First-principles data

A neutral tin-on-germanium antisite defect (Sn_Ge) (site 1 of 4) in ordered Sn0.125Ge0.875 in #115 (32-atom host supercell) was studied in DFT-HSE06, where its calculated width of the largest electronic gap close to EF equals 0.381 eV and its calculated energy gap between occupied and unoccupied states equals 0.381 eV. Experimentally, Sn0.125Ge0.875 (alloy, Fd-3m) has a band gap of 0.44 eV (film, 295 K, micro-photoluminescence peak of the direct band-edge emission). Within DD-RSH-CAM, paratellurite (tellurium dioxide) is found to have a calculated width of the largest electronic gap close to EF of 4.884 eV and a calculated energy gap between occupied and unoccupied states of 4.884 eV. Experiment gives it an optical gap of 3.75 eV (α). Within DFT-HSE06, a substitutional nitrogen impurity at the oxygen site (N_O) in lutetium(III) oxide in #167 (1 of 18 replaced) is found to have a calculated width of the largest electronic gap close to EF of 2.471 eV, a calculated energy gap between occupied and unoccupied states of 2.326 eV, a total magnetic moment per cell of 1 μB and a maximum atom-resolved spin moment of 0.740 μB. Measurements on undoped Lu2O3 (Ia-3) find a band gap of 5.5 eV (optical edge). Within DFT-r2SCAN, a substitutional chlorine impurity at the iodine site (Cl_I) in Cu2HgBr3I in #1 (1 of 5 replaced) is found to have a calculated width of the largest electronic gap close to EF of 0.524 eV and a calculated energy gap between occupied and unoccupied states of 0.524 eV.